{"compound": "MgNb2O6 (magnesium metaniobate)", "space_group": "No. 136", "method": "RPBE", "computed bandgap [eV]": 2.19, "experiment": "MgNb2O6 (Pbcn): optical gap = 4.2 eV (single crystal, 15 K, optical absorption edge)"}
{"compound": "ordered W0.5Mo0.5Se2", "space_group": "No. 187", "method": "r2SCAN+D3(BJ)-ATM", "E_form [eV atom⁻¹]": -0.69}
{"compound": "PbCd4S4Se", "space_group": "No. 119", "system": "biaxially strained by +1.5% in the (100) plane", "method": "PBE+D3", "CBM effective mass [m₀]": 0.20}
{"compound": "KAgGeF6", "space_group": "F-43m", "method": "PBE", "static ε_r": 7.9}